C3H6BrLiN2 (P21/c): theory against experiment

Volume. Calculations give 11.63 Å³/atom with r²SCAN+rVV10. Measurements give 12.48 Å³/atom (200 K, diffraction).